Computed values

Compound & Symmetry & Functional & Result & experiment \\
\hline
Ca4Y4Mn2Fe3Zr3O24 & Cc & DFT (r2SCAN) & lead of the best altermagnetic order over the best other 1.5 meV per magnetic atom; mean altermagnetic splitting 0.118 eV; largest altermagnetic splitting 0.44 eV & - \\
orthorhombic AgAl & No. 59 & the learned potential PET-MAD, at its own relaxed structure and not DFT's & volume in a learned potential, at its own relaxed structure 16.46 Å³ per atom; formation energy in a learned potential, at its own relaxed structures -0.028 eV per atom; energy above rivals in a learned potential, at its own relaxed structures 18 meV per atom & AgAl (R-3m): volume = 17.18 Å³/atom (diffraction) \\
orthorhombic AlTa$_{3}$N$_{6}$ & No. 63 & DFT (r2SCAN) & net magnetic moment 0.00 μB/atom & - \\
orthorhombic VSe$_{5}$ & No. 20 & r²SCAN+rVV10 & density 4.93 g/cm³; cohesive energy 3.41 eV/atom & - \\
AlAsS3 & C2/m & r²SCAN+rVV10 & density 3.03 g/cm³; energy above competing phases 50 meV/atom; cohesive energy 3.87 eV/atom & - \\
MnIrSi & Pnma & DFT (r2SCAN) & largest atomic moment 3.86 μB; magnetisation 0.00 T; size of the spin polarisation at Fermi level 0.00 %; lead of parallel spins over the best other order -24 meV per magnetic atom & ordered moment = 3.8 μB (for Mn, non-collinear cycloidal magnetic structure, neutron scattering) \\
monoclinic SrCu$_{3}$O$_{3}$ & No. 12 & DFT (r2SCAN) & density 6.01 g/cm³; energy above competing phases 39 meV/atom; cohesive energy 4.43 eV/atom; states at Fermi level 0.09 per eV per atom & - \\
V3S & P42/nbc & DFT (r2SCAN) & bulk modulus 215 GPa & - \\
La2Y2MnFe3O12 & P21/c & DFT (r2SCAN) & calculated band gap 0.12 eV & - \\
trigonal Li$_{7}$Ni$_{2}$N$_{3}$ & No. 164 & DFT (r2SCAN) & largest atomic moment 0.67 μB; magnetisation 0.00 T; lead of parallel spins over the best other order -29 meV per magnetic atom & - \\
orthorhombic PdInF$_{5}$ & No. 52 & DFT (r2SCAN) & largest atomic moment 1.41 μB; magnetisation 0.00 T; lead of parallel spins over the best other order -3 meV per magnetic atom & - \\
trigonal Th$_{2}$Fe$_{9}$Si & No. 156 & DFT (r2SCAN) & density 8.98 g/cm³; energy above competing phases 83 meV/atom; cohesive energy 4.94 eV/atom; states at Fermi level 0.58 per eV per atom & - \\